Calculated properties

With hybrid DFT (HSE06), we obtain for Si replacing Cu in stannite HgCu2GeS4 (10% Si) (remark: doubtful) a calculated maximum bandgap in the neighbourhood of the Fermi energy of 0.583 eV. As measured, undoped HgCu2GeS4 (high-temperature orthorhombic, Pmn21) has a band gap of 1.6 eV.

Calculations on Ba replacing Sr in antiferrodistortive TiSrO3 (1 in 8) with DFT-PBEsol yield a calculated maximum bandgap in the neighbourhood of the Fermi energy of 1.900 eV and a calculated energy separation between the highest filled and lowest empty states of 1.900 eV. Experimentally, undoped TiSrO3 (perovskite, I4/mcm) has a band gap of 3.22 eV (single crystal, 8 K, photoluminescence).

With hybrid DFT (HSE06), we obtain for tetragonal CuNa2CsO2 in I4/mmm a calculated maximum bandgap in the neighbourhood of the Fermi energy of 3.536 eV and a calculated energy separation between the highest filled and lowest empty states of 3.536 eV.

With r2SCAN0, we obtain for Sn replacing As in monoclinic Zn2Si2P3As in C2 (1 in 4) a calculated maximum bandgap in the neighbourhood of the Fermi energy of 0.760 eV and a calculated energy separation between the highest filled and lowest empty states of 0.000 eV.

Calculations on S replacing O in ZnSc2O4 spinel (3.12% S) with DSH yield a calculated maximum bandgap in the neighbourhood of the Fermi energy of 5.173 eV and a calculated energy separation between the highest filled and lowest empty states of 5.173 eV.

Calculations on Pb5SnS2Te4 in Pm with hybrid DFT (HSE06) yield a calculated maximum bandgap in the neighbourhood of the Fermi energy of 0.853 eV and a calculated energy separation between the highest filled and lowest empty states of 0.853 eV.

Calculations on a neutral vanadium vacancy in rhombohedral VTiO3 in R32 (40-atom cell) with r2SCAN+D3(BJ) (remark: doubtful: the moment doesn't fit the electron count, so bands are partly filled on this k-mesh) yield a calculated maximum bandgap in the neighbourhood of the Fermi energy of 0.272 eV and a calculated energy separation between the highest filled and lowest empty states of 0.000 eV.

With hybrid DFT (HSE06), we obtain for the neutral In self-interstitial in rhombohedral InLi2RbCl6 in R-3 (30-atom cell) a calculated maximum bandgap in the neighbourhood of the Fermi energy of 2.013 eV, a calculated energy separation between the highest filled and lowest empty states of 1.139 eV, a net spin magnetisation per cell of 1 μ_B and a largest on-site spin moment of 0.368 μ_B.

With hybrid DFT (HSE06), we obtain for a neutral Ru antisite on the Fe site in rhombohedral FeRuMg2O6 in R3 (40-atom cell) (remark: doubtful) a calculated maximum bandgap in the neighbourhood of the Fermi energy of 0.790 eV, a calculated energy separation between the highest filled and lowest empty states of 0.790 eV, a net spin magnetisation per cell of 4 μ_B and a largest on-site spin moment of 4.135 μ_B.

Calculations on As replacing Sn (2-fold site) in orthorhombic Sn2CaO4 in Imma (8.33% As) with DFT (LDA) (remark: doubtful) yield a calculated maximum bandgap in the neighbourhood of the Fermi energy of 1.199 eV.

With DD-PBE0, we obtain for 2H-CuYO2 a calculated maximum bandgap in the neighbourhood of the Fermi energy of 4.393 eV and a calculated energy separation between the highest filled and lowest empty states of 4.393 eV. Experiment gives CuYO2 (phase not stated) an optical gap of 3.5 eV.

Calculations on elpasolite YNaCs2Cl6 with HSE06+SOC yield a calculated maximum bandgap in the neighbourhood of the Fermi energy of 6.510 eV and a calculated energy separation between the highest filled and lowest empty states of 6.510 eV.

With HSEsol, we obtain for Ge replacing As in orthorhombic In4P3As in I212121 (1 in 4) (remark: doubtful) a calculated maximum bandgap in the neighbourhood of the Fermi energy of 0.497 eV and a net spin magnetisation per cell of 1 μ_B.

Calculations on Au substituting for Mg in post-perovskite MgGeO3 in Cmcm (1 in 6) with GW (G0W0 from r2SCAN) yield a calculated maximum bandgap in the neighbourhood of the Fermi energy of 2.595 eV and a calculated energy separation between the highest filled and lowest empty states of 2.595 eV. As measured, undoped MgGeO3 (Pbca) has an optical gap of 5.68 eV (polycrystal, 295 K, diffuse reflectance).

Calculations on monoclinic NaHClBr in Cm with hybrid DFT (HSE06) yield a calculated maximum bandgap in the neighbourhood of the Fermi energy of 5.936 eV and a calculated energy separation between the highest filled and lowest empty states of 5.936 eV.

With r2SCAN+D3(BJ), we obtain for Cd replacing In in monoclinic InScN2 in C2/c (1 in 8) a calculated maximum bandgap in the neighbourhood of the Fermi energy of 2.046 eV and a calculated energy separation between the highest filled and lowest empty states of 0.000 eV.

Calculations on Se substituting for N (next to 1 C) in CoC4N6 in Pnnm (1 in 24) with HISS yield a calculated maximum bandgap in the neighbourhood of the Fermi energy of 2.521 eV, a calculated energy separation between the highest filled and lowest empty states of 2.521 eV, a net spin magnetisation per cell of 5 μ_B and a largest on-site spin moment of 1.321 μ_B.

Calculations on the neutral Cs self-interstitial in cubic Cs2PoBr6 in Fm-3m (36-atom cell) with DFT (r2SCAN) yield a calculated maximum bandgap in the neighbourhood of the Fermi energy of 2.593 eV and a calculated energy separation between the highest filled and lowest empty states of 0.000 eV.

Calculations on Mg replacing Sc in monoclinic ScO2 in C2/m (1 in 8) with DFT-PBEsol yield a calculated maximum bandgap in the neighbourhood of the Fermi energy of 3.228 eV and a calculated energy separation between the highest filled and lowest empty states of 0.000 eV.

Calculations on zircon-type VBiO4 with hybrid DFT (HSE06) yield a calculated maximum bandgap in the neighbourhood of the Fermi energy of 3.698 eV and a calculated energy separation between the highest filled and lowest empty states of 3.698 eV.

With r2SCAN+D3(BJ), we obtain for trigonal TiZrHf2S8 in P3m1 a calculated maximum bandgap in the neighbourhood of the Fermi energy of 0.671 eV and a calculated energy separation between the highest filled and lowest empty states of 0.671 eV.

With HSEsol, we obtain for Al4As3Sb in I212121 a calculated maximum bandgap in the neighbourhood of the Fermi energy of 1.843 eV and a calculated energy separation between the highest filled and lowest empty states of 1.843 eV.

With HLE16, we obtain for As replacing N in cubic Zn4P6N12Se in I-43m (1 in 24) a calculated maximum bandgap in the neighbourhood of the Fermi energy of 3.713 eV and a calculated energy separation between the highest filled and lowest empty states of 3.713 eV.

Calculations on orthorhombic BeSiN2 in Pna21 with DD-RSH-CAM yield a calculated maximum bandgap in the neighbourhood of the Fermi energy of 7.630 eV and a calculated energy separation between the highest filled and lowest empty states of 7.630 eV.

Calculations on a neutral Al vacancy in tetragonal AlSr2O3H in I4mm (35-atom cell) with hybrid DFT (HSE06) yield a calculated maximum bandgap in the neighbourhood of the Fermi energy of 3.533 eV, a calculated energy separation between the highest filled and lowest empty states of 0.942 eV, a net spin magnetisation per cell of 1 μ_B and a largest on-site spin moment of 0.866 μ_B.

With DFT-PBEsol, we obtain for a neutral Ca vacancy in rhombohedral TiIn2CaO6 in R3 (40-atom cell) a calculated maximum bandgap in the neighbourhood of the Fermi energy of 2.476 eV and a calculated energy separation between the highest filled and lowest empty states of 0.187 eV.

Calculations on Ge replacing Sn in tetragonal SnCaS2 in P4/nmm (1 in 8) with hybrid DFT (HSE06) (remark: doubtful: the k-points may have missed a band edge, or a crossing of bands) yield a calculated maximum bandgap in the neighbourhood of the Fermi energy of 0.689 eV and a calculated energy separation between the highest filled and lowest empty states of 0.689 eV.

With PBEsol+U, we obtain for monoclinic AlGaCu2S2Se2 in C2 a calculated maximum bandgap in the neighbourhood of the Fermi energy of 1.241 eV and a calculated energy separation between the highest filled and lowest empty states of 1.241 eV.

With DFT (r2SCAN), we obtain for Si replacing P (next to 2 Al and 2 B) in orthorhombic Al3BP3As in Pmm2 (1 in 12) a calculated maximum bandgap in the neighbourhood of the Fermi energy of 0.227 eV and a calculated energy separation between the highest filled and lowest empty states of 0.227 eV.

With M11, we obtain for orthorhombic ZnCs2Si in Cmcm a calculated maximum bandgap in the neighbourhood of the Fermi energy of 5.197 eV and a calculated energy separation between the highest filled and lowest empty states of 5.197 eV.

With hybrid DFT (HSE06), we obtain for a two-dimensional structure of PtSnHfSe6 a calculated maximum bandgap in the neighbourhood of the Fermi energy of 1.602 eV and a calculated energy separation between the highest filled and lowest empty states of 1.602 eV.

Calculations on W replacing Fe (site 1 of 2) in orthorhombic FeSi2 (12.5% W) with TASK yield a calculated maximum bandgap in the neighbourhood of the Fermi energy of 0.534 eV and a calculated energy separation between the highest filled and lowest empty states of 0.534 eV. In experiments on undoped FeSi2 (β, Cmce), the band gap is 0.85 eV (direct, approximate).